Simulation summary

Q: What does DFT (PBE) give for cubic titanium aluminum nitride TiAl$_{3}$N$_{4}$ (space group Pm$\bar{3}$m, no. 221) (using the TiGa$_{3}$N$_{4}$ cell parameters)?
A: The mean nearest-neighbor separation is 2.151 angstrom and the ⟨d$_{NN}$⟩ (Al site, 6-fold coordination) is 2.151 angstrom.

Q: What does GW (G0W0 from PBE) give for monoclinic gallium aluminum phosphide GaAl$_{5}$P$_{6}$ (space group Cm, no. 8)?
A: The computed lowest direct bandgap is 2.888 eV.

Task: estimate the SevenNet-0 (machine-learned potential) result for tetragonal scandium yttrium gallium nitride Sc$_{2}$Y$_{3}$GaN$_{6}$ (space group P4mm, no. 99).
Answer: formation energy from the elements -1.47 eV per atom

Task: estimate the DFT (PBE) result for hexagonal Ti$_{3}$GeS$_{4}$O (space group P$\bar{6}$m2, no. 187) (using the V$_{3}$GeS$_{4}$O cell parameters).
Answer: average DOS within approximately ±0.2 eV of the Fermi level 0.636 states/eV per atom

Task: estimate the DFT (PBE) result for orthorhombic SiGeO$_{4}$ (space group Cmmm, no. 65) (-1.5% uniaxial deformation along [001]).
Answer: strain-induced change in total energy 3.112 meV per atom and longitudinal stress in uniaxial tension (+) or compression (−) -7.415 GPa

Q: What does MACE-MPA-0 (machine-learned potential) give for GeSn2SiO8 (space group C2/m)?
A: The atomic volume is 10.6 A^3/atom.

Q: What does DFT (PBEsol) give for R-phase BiFeO$_{3}$ (+2.4% biaxial strain parallel to (0001))?
A: The atomic volume is 12.5 A^3/atom.
In experiments on unstrained BiFeO3 (R3c), the volume is 12.40 Å³/atom (10 K, diffraction).

Task: estimate the HSE06@PBE result for Zn2GeSiN4 (space group Pc) (-0.5% biaxial strain in the (100) plane).
Answer: computed E$_{gap}$ 3.90 eV

Q: What does DFT (r2SCAN) give for Al4O4TeSe (space group Cmmm)?
A: The atomic volume is 13.0 A^3/atom.

Q: What does DFT (r2SCAN) give for HfTaN2 (space group P4/mmm) (on the lattice of HfWN2)?
A: The average DOS within approximately ±0.2 eV of the Fermi level is 0.372 states/eV per atom and the ⟨v$_{F}$⟩ is 9.639 10⁵ m/s.

Task: estimate the DFT (PBE) result for orthorhombic KGe$_{3}$P$_{3}$ (space group Pmc2$_{1}$, no. 26).
Answer: effective mass of electrons 0.49 m0

Task: estimate the MACE-MPA-0 (machine-learned potential) result for tetragonal tungsten tantalum oxide WTaO$_{4}$ (space group I$\bar{4}$m2, no. 119) (12 GPa, relaxed from the F$_{222}$ structure).
Answer: atomic volume 11.8 A^3/atom

Task: estimate the GW (G0W0 from PBE) result for Mg3PAs (space group Pmm2) (+3% biaxial strain in the (001) plane, other dimensions held).
Answer: computed lowest direct bandgap 1.748 eV

Q: What does DFT (PBEsol) give for orthorhombic SiO$_{2}$ (space group Cmcm, no. 63) (biaxially strained by +1% in the (100) plane, cell otherwise fixed)?
A: The computed E$_{gap}$ is 5.44 eV.
As measured, unstrained SiO2 (phase not stated) has a band gap of 9.0 eV (300 K).

Task: estimate the r²SCAN+rVV10 result for monoclinic copper indium gallium oxide Cu$_{2}$InGaO$_{4}$ (space group P2/m, no. 10).
Answer: computed lowest direct bandgap 0.935 eV

Q: What does PBE+D3(BJ) give for SnGe2SiO8 (space group C2/m)?
A: The hole effective mass (harmonic mean over directions) is 1.452 m0.

Task: estimate the DFT (r2SCAN) result for Zn4SSeTe2 (space group P-42m).
Answer: min. optical phonon freq. at Γ (imag. as negative) 63.51 cm⁻¹

Q: What does DFT-LDA give for monoclinic AlB$_{2}$N$_{2}$P (space group Cm, no. 8) (-1.5% uniaxial deformation along [001])?
A: The atomic volume is 11.8 A^3/atom.

Task: estimate the rigid-ion Morse (force field) result for cubic magnesium zirconium titanium oxide Mg$_{2}$ZrTiO$_{6}$ (space group Fm$\bar{3}$m, no. 225).
Answer: atomic volume 12.5 A^3/atom

Task: estimate the r²SCANh result for ZrTiO4 (space group Cmmm) (+1% biaxial strain in the (001) plane).
Answer: computed lowest direct bandgap 3.493 eV
In the lab, unstrained ZrTiO4 (alloy, Pbcn) shows a band gap of 3.65 eV (diffuse reflectance at room temperature).

Task: estimate the DFT (PBEsol) result for α-NiS (space group P63/mmc) (+1% uniaxial strain along [1-100]) (remark: doubtful).
Answer: ⟨v$_{F}$⟩ 3.524 10⁵ m/s

Task: estimate the PBE+U result for monoclinic manganese cobalt niobium oxide MnCo$_{2}$Nb$_{2}$O$_{8}$ (space group C2/c, no. 15).
Answer: formation energy from the elements -2.38 eV per atom

Q: What does PET-OMat-S+D3(BJ) (machine-learned potential) give for rhombohedral Na$_{2}$SnTeO$_{6}$ (space group R$\bar{3}$, no. 148)?
A: The min. optical phonon freq. at Γ (imag. as negative) is 65.74 cm⁻¹.

Task: estimate the MACE-MPA-0 (machine-learned potential) result for GaAlN2 (space group F-43m).
Answer: atomic volume 11.2 A^3/atom

Task: estimate the DFT (PBEsol) result for monoclinic Mg$_{2}$GeO$_{2}$S$_{2}$ (space group Cm, no. 8) (-1.2% biaxial strain parallel to (001)).
Answer: atomic volume 14.8 A^3/atom

Task: estimate the r²SCAN+D3(BJ) result for SrPbF4 (space group P4/nmm).
Answer: computed E$_{gap}$ 4.62 eV

Q: What does PBE+D4 give for orthorhombic Na$_{3}$PAs$_{2}$I$_{2}$ (space group Fmm2, no. 42)?
A: The computed E$_{gap}$ is 1.11 eV.

Task: estimate the DFT (r2SCAN) result for monoclinic Ta$_{2}$W$_{2}$Ge$_{3}$Si$_{5}$ (space group Pm, no. 6) (+2.4% uniaxial deformation along [001]).
Answer: maximum distance from Ge to its first-shell neighbors 2.813 angstrom and mean ε$_{trans}$ -0.284 %

Q: What does DFT (PBEsol) give for tetragonal magnesium zinc oxide MgZn$_{2}$O$_{3}$ (space group I$\bar{4}$m2, no. 119) (+1% biaxial strain parallel to (100))?
A: The min. optical phonon freq. at Γ (imag. as negative) is 114.5 cm⁻¹, the one-third of the trace of the high-frequency dielectric tensor is 4.252 and the long-wavelength refractive index n$_{∞}$ averaged over polarisation directions is 2.062.

Task: estimate the MACE-MPA-0 (machine-learned potential) result for trigonal Sr$_{3}$ZrTiRuO$_{9}$ (space group P3m1, no. 156) (-1.6% uniaxial deformation along [0001]).
Answer: strain-induced change in total energy 1.760 meV per atom and longitudinal stress in uniaxial tension (+) or compression (−) -2.686 GPa

Task: estimate the DFT (PBE) result for tetragonal niobium sulfide Nb$_{2}$S$_{5}$ (space group I4/mmm, no. 139) (at p = 6 GPa).
Answer: average DOS within approximately ±0.2 eV of the Fermi level 0.375 states/eV per atom

Q: What does WC give for MnFeCo4Ni2 (space group P3m1) (-1% biaxial strain in the (0001) plane)?
A: The net magnetic moment μ is 1.06 μB/atom.